SrPd2Be2 (I4/mmm) was studied in DFT-PBEsol, where its formation energy from the elements equals -0.37 eV/atom.

Within DFT (r2SCAN), ScAu4 (#87) is found to have a formation energy from the elements of -0.58 eV/atom. When it is measured, the formation enthalpy is -286.5 kJ/mol, or -0.5939 eV/atom (high-temperature direct synthesis calorimetry).

Within DFT (r2SCAN), PtSeS (#156) is found to have a formation energy from the elements of -0.44 eV/atom.

Within DFT (r2SCAN), NbPd (#123) is found to have a formation energy from the elements of -0.30 eV/atom.

Within DFT (r2SCAN), LiGaSiTe4 (#82) is found to have a formation energy from the elements of -0.46 eV/atom.

Within DFT (r2SCAN), CaCdSn (#189) is found to have a formation energy from the elements of -0.58 eV/atom.

TiCoBeAl (F-43m) was studied in DFT (r2SCAN), where its formation energy from the elements equals -0.44 eV/atom.

Mg2Ir3As (#194) was studied in DFT-PBEsol, where its formation energy from the elements equals -0.32 eV/atom.